Computed values

- AuAl2S3I (No. 8): HSE06 theoretical smallest direct gap 2.431 eV
- Sr2SbCl (No. 166): AM05 theoretical smallest direct gap 1.282 eV
- MgZrN2 (No. 166): TM theoretical smallest direct gap 2.092 eV
- BaGa2Te4 (No. 66), lattice fixed to that of SrGa2Te4: r²SCAN+SOC theoretical smallest direct gap 0.830 eV
- Ga7P2As2Sb3 (I-4m2): r2SCAN theoretical smallest direct gap 0.467 eV
- MgZn4Se5 (R3m): r²SCAN+D4 theoretical smallest direct gap 2.035 eV
- Cs2RbMg3H9 (No. 166), [11-20] axis strained uniaxially by -2%: HSE06 theoretical smallest direct gap 4.477 eV, energy relative to the unstrained cell 0.958 meV/atom, uniaxial stress, positive in tension -0.959 GPa
- CsClF2 (No. 166): HSE06 theoretical smallest direct gap 5.686 eV
- Mg4Cu4As3P (I4mm): HISS (remark: doubtful) theoretical smallest direct gap 0.974 eV
- Ge2Si (No. 141), (110) in-plane biaxial strain of -1%: HSE06 theoretical smallest direct gap 0.979 eV
- CsCl-type cesium iodide (No. 221), external pressure of 1 GPa: HLE17 theoretical smallest direct gap 5.384 eV; vs observed: CsI (Pm-3m) at ambient pressure: band gap 6.1 eV (300 K, Tl-activated scintillator)
- Ba2ReH7 (No. 8), (001) in-plane biaxial strain of +1.6%: HSE06 theoretical smallest direct gap 2.645 eV
- magnesium metasilicate post-perovskite, [010] axis strained uniaxially by +2%: HSE06 theoretical smallest direct gap 6.843 eV; vs observed: unstrained MgSiO3 (enstatite, Pbca): band gap 8.8 eV (300 K, normal-incidence specular reflectance)
- GaClBr2 (No. 1): DD-RSH-CAM+SOC theoretical smallest direct gap 5.163 eV
- ordered Hg0.5Mg0.5S0.25Te0.5Se0.25 (No. 38), lattice fixed to that of Cd2Mg2STe2Se: r2SCAN theoretical smallest direct gap 0.777 eV
- chalcopyrite copper gallium telluride, under uniaxial strain of +3% in the [110] direction, other dimensions fixed: PBEsol theoretical smallest direct gap 0.213 eV; vs observed: unstrained CuGaTe2 (chalcopyrite, I-42d): band gap 1.23 eV
- CdAs2 (I4122), at 4.5 GPa: PBEsol theoretical smallest direct gap 0.808 eV
- Al3GaO4 (P1), -2.4% uniaxial strain along [001]: HSE06 theoretical smallest direct gap 3.744 eV
- Hf2SnSe6 (No. 164): PBE0 theoretical smallest direct gap 2.450 eV
- ordered BiSeI0.5Br0.5 (No. 6), [001] axis strained uniaxially by +0.8%: DD-r²SCANH theoretical smallest direct gap 2.505 eV
- SnIn4S7 (No. 164): HSE06 theoretical smallest direct gap 1.691 eV
- CaZn4SeTe4 (No. 44): r2SCAN theoretical smallest direct gap 1.597 eV
- ZnInGaHfN4 (No. 6): SCAN+rVV10 theoretical smallest direct gap 0.739 eV
- BaSiN2 (I-42d), +1.6% biaxial strain in the (110) plane: GW (G0W0 from r²SCAN) theoretical smallest direct gap 3.698 eV; vs observed: unstrained BaSiN2 (Cmce): band gap 4.1 eV (powder, diffuse reflectance)